Computed values

compound; symmetry; system; functional; result; experimental value
Ni3Ag3Sn2; P-4m2; -3% biaxial strain in the (110) plane; DFT-PBE; "lattice constant a 4.390 Å; lattice constant c 6.609 Å; density 9.645 g/cm³; mean distance to the nearest neighbour 2.705 Å; shortest distance from Ag to its first shell of neighbours 2.710 Å; longest distance from Ag to its first shell of neighbours 3.304 Å"; -
AlB2-type ZrB2; P6/mmm; -; DFT-PBE; "lattice constant a 3.171 Å; lattice constant c 3.545 Å; density 6.070 g/cm³; mean distance to the nearest neighbour 2.070 Å; shortest distance from Zr to its first shell of neighbours 2.548 Å; longest distance from Zr to its first shell of neighbours 2.548 Å"; a = 3.168, c = 3.528 Å (AlB2 type), density 6.1 g/cm³ (hexagonal, hP3)
TiBiFe2O6; R3; +4.5% biaxial strain in the (0001) plane; DFT-PBEsol; "lattice constant a 5.507 Å; lattice constant c 13.27 Å; density 6.639 g/cm³; mean distance to the nearest neighbour 2.022 Å; shortest distance from Bi to its first shell of neighbours 2.315 Å; longest distance from Bi to its first shell of neighbours 2.469 Å"; -
ordered SnS0.5Te0.5; -; freestanding sheet; DFT-PBE; "lattice constant a 4.393 Å; mean distance to the nearest neighbour 2.739 Å; height between the outermost atoms 2.912 Å; shortest distance from Sn to its first shell of neighbours 2.566 Å; longest distance from Sn to its first shell of neighbours 3.107 Å"; -
Bi-IV; Cmce; +0.5% equibiaxial strain in (100); DFT-PBEsol; "lattice constant a 11.27 Å; lattice constant b 6.697 Å; lattice constant c 6.565 Å; density 11.20 g/cm³; mean distance to the nearest neighbour 3.296 Å; shortest distance from Bi to its first shell of neighbours 3.256 Å"; "Bi (Cmce): a = 4.53, c = 4.87 Å (film, 1 layer, 295 K, STM, on the paper's own axes); unstrained Bi (R-3m): density 9.78 g/cm³ (printed as specific gravity)"
AlCuSe2; Amm2; -1% equibiaxial strain in (001); rev-vdW-DF2; "lattice constant a 3.519 Å; lattice constant b 3.495 Å; lattice constant c 13.05 Å; density 5.141 g/cm³; mean distance to the nearest neighbour 2.489 Å; shortest distance from Al to its first shell of neighbours 2.422 Å"; unstrained AlCuSe2 (chalcopyrite, I-42d): density 4.69 g/cm³ (298 K)
HfCuSrO4; I4mm; at 7.5 GPa; DFT-PBEsol; "lattice constant a 3.717 Å; lattice constant c 11.76 Å; density 8.046 g/cm³; mean distance to the nearest neighbour 2.025 Å; shortest distance from O to its first shell of neighbours 1.859 Å; longest distance from O to its first shell of neighbours 2.070 Å"; -
TaZrYLu; Pmm2; -1.5% equibiaxial strain in (001); DFT (r2SCAN); "lattice constant a 3.205 Å; lattice constant b 5.069 Å; lattice constant c 5.981 Å; density 9.162 g/cm³; mean distance to the nearest neighbour 3.064 Å; shortest distance from Y to its first shell of neighbours 3.179 Å"; -
V2MnNa2O7; P-421m; -; PBE+U; "lattice constant a 8.530 Å; lattice constant c 5.269 Å"; -
Co2Ni3Si10; I4/mmm; -; DFT-PBEsol; "lattice constant a 3.774 Å; lattice constant c 26.72 Å; density 5.016 g/cm³; mean distance to the nearest neighbour 2.300 Å; shortest distance from Ni to its first shell of neighbours 2.305 Å; longest distance from Ni to its first shell of neighbours 2.340 Å"; -
MnBa3Sb2O9; C2/c; -; PBE+U; "lattice constant a 5.981 Å; lattice constant b 10.34 Å; lattice constant c 14.80 Å; β of the conventional cell 91.60 °"; -
Mo3VGe4Si4; Imm2; +2.4% equibiaxial strain in (001); DFT-PBE; "lattice constant a 4.722 Å; lattice constant b 9.445 Å; lattice constant c 8.007 Å; density 6.897 g/cm³; mean distance to the nearest neighbour 2.625 Å; shortest distance from Si to its first shell of neighbours 2.586 Å"; -
ReMoS4; Cm; -; PBE+D3(BJ); "lattice constant a 12.15 Å; lattice constant b 3.119 Å; lattice constant c 5.461 Å; density 6.662 g/cm³; mean distance to the nearest neighbour 2.386 Å; β of the conventional cell 98.71 °"; -
Zn8NiMgO10; Cm; -; PBE+U; "lattice constant a 5.702 Å; lattice constant b 3.279 Å; lattice constant c 26.43 Å; β of the conventional cell 90.70 °"; -
Cr3LiK2F12; R-3m; -; PBE+U; "lattice constant a 7.348 Å; lattice constant c 17.78 Å"; -
ordered Sn0.5Si1.5GeC; Pmm2; -; DFT (r2SCAN); "lattice constant a 3.394 Å; lattice constant b 3.652 Å; lattice constant c 10.64 Å; density 4.689 g/cm³; mean distance to the nearest neighbour 2.122 Å; shortest distance from Si to its first shell of neighbours 1.952 Å"; -
CrAgRbF6; Imma; -; PBE+U; "lattice constant a 7.503 Å; lattice constant b 7.591 Å; lattice constant c 10.54 Å"; -
ordered Hf0.25Zr0.25Ti0.5Si; Pm; +2.4% equibiaxial strain in (001); DFT-PBEsol; "lattice constant a 5.242 Å; lattice constant b 3.778 Å; lattice constant c 6.577 Å; density 6.093 g/cm³; mean distance to the nearest neighbour 2.560 Å; shortest distance from Hf to its first shell of neighbours 2.677 Å"; -
AlCu; P-1; +2% uniaxial strain along [001]; DFT (r2SCAN); "lattice constant a 4.054 Å; lattice constant b 6.305 Å; lattice constant c 6.459 Å; density 5.443 g/cm³; mean distance to the nearest neighbour 2.459 Å; shortest distance from Al to its first shell of neighbours 2.404 Å"; unstrained AlCu (body-centered orthorhombic): density 5.13 g/cm³
AlScCO; R-3m; -; DFT (r2SCAN); "lattice constant a 3.274 Å; lattice constant c 30.12 Å; density 3.562 g/cm³; mean distance to the nearest neighbour 1.990 Å"; a = 3.26, c = 30.116 Å (293 K, diffraction)
ordered Hf0.75Zr0.25O2; Amm2; -0.8% equibiaxial strain in (100); DFT (r2SCAN); "lattice constant a 3.596 Å; lattice constant b 7.082 Å; lattice constant c 10.29 Å; density 9.565 g/cm³; mean distance to the nearest neighbour 2.055 Å; shortest distance from Hf to its first shell of neighbours 2.047 Å"; -
BiAuAsBr; R3m; -; PBE+D3(BJ); "lattice constant a 4.333 Å; lattice constant c 19.94 Å; density 8.617 g/cm³; mean distance to the nearest neighbour 2.812 Å; shortest distance from Bi to its first shell of neighbours 2.936 Å; longest distance from Bi to its first shell of neighbours 3.272 Å"; -
alpha-Si3N4; P31c; -2% equibiaxial strain in (0001); DFT-PBEsol; "lattice constant a 7.639 Å; lattice constant c 5.722 Å; density 3.223 g/cm³; mean distance to the nearest neighbour 1.723 Å; shortest distance from Si to its first shell of neighbours 1.715 Å; longest distance from Si to its first shell of neighbours 1.748 Å"; unstrained Si3N4 (α, P31c): a = 7.75, c = 5.618 Å, density 3.2 g/cm³ (ceramic, hot pressed)
ZnSiO3; Cm; -; DFT (r2SCAN); "lattice constant a 12.63 Å; lattice constant b 2.777 Å; lattice constant c 6.024 Å; density 4.591 g/cm³; mean distance to the nearest neighbour 1.736 Å; β of the conventional cell 104.3 °"; ZnSiO3 (amorphous): density 3.86 g/cm³ (glass)